compound; space group; case; functional; remark; result; experimental value
copper(I) oxide (1 1 1) surface; Pn-3m, cubic; 9.8 Å thick; AM05; -; conduction band minimum below the vacuum level 4.29 eV; Cu2O (Pn-3m): electron affinity 3.1 eV (approximate value)
CdHgSeTe (11-20) surface; R3m, rhombohedral; 8.9 Å thick; AM05; -; conduction band minimum below the vacuum level 4.17 eV; -
Sr₃ZrHfSnO₉; Amm2, orthorhombic; -; DFT (PBEsol); -; mean atomic volume 13.8 Å3/atom; -
MnBi₂Te₄; -; neutral tellurium monovacancy (next to 3 Bi) in a sheet, cell size N_atoms = 28; DFT (r2SCAN); doubtful; ionization potential 4.64 eV; -
AlBNP; P3m1, trigonal; germanium dopant on an aluminum site, site fraction 1/9; MACE-MPA-0+D3(BJ) (machine-learned potential); -; substitutional energy 0.84 eV; -
antimony arsenide (11-20) surface; R3m, rhombohedral; 10.1 Å thick; CHGNet 0.3.0 (machine-learned potential); -; surface energy per unit area 0.12 J/m²; -
BiSb₃Se₂Te₄; Pm, monoclinic; -; SevenNet-0 (machine-learned potential); -; mean atomic volume 32.5 Å3/atom; -
zircon-type ZrSiO₄; -; -; DFT (r2SCAN); -; mean atomic volume 10.9 Å3/atom; volume 10.99 Å³/atom (diffraction)
δ-GaSe; P63mc; sheet, 1 layer; r²SCAN+D3(BJ); -; conduction-band effective mass 0.17 m0; -
barium antimonate; P-31m, trigonal; neutral oxygen monovacancy, cell size N_atoms = 27; DFT (PBEsol); -; "average outward displacement of the defect's nearest neighbors -0.054 Å; maximum host-atom displacement 0.206 Å"; -
W₃GeSi₅; Fmm2, orthorhombic; indium dopant on a silicon site (next to 3 Ge, 2 Si and 5 W), site fraction 1/15; PET-OMat-S (machine-learned potential); -; substitutional energy 2.32 eV; -
LaScAl₂O₆; Imm2, orthorhombic; -; DFT (LDA); -; calculated E_gap 3.57 eV; -
Li₄Mg₃Cd; R-3m, rhombohedral; neutral lithium monovacancy (next to 1 Cd, 6 Li and 7 Mg), 32-atom supercell, referenced to the pure elements; DFT (LDA); -; defect formation energy 0.86 eV; -
PdSi; P4/nmm; (001) surface, 15.1 Å film; DFT (PBE); -; work function φ 4.17 eV; -
LaYCu₂Sb₄; P4mm, tetragonal; neutral boron at an interstitial site, cell size N_atoms = 32; DFT (PBEsol); -; maximum host-atom displacement 0.304 Å; -
MgZnO2; P3m1; (11-20) surface, 8.2 Å film; PET-MAD-S 1.6 (machine-learned potential); -; surface energy per unit area 1.35 J/m²; -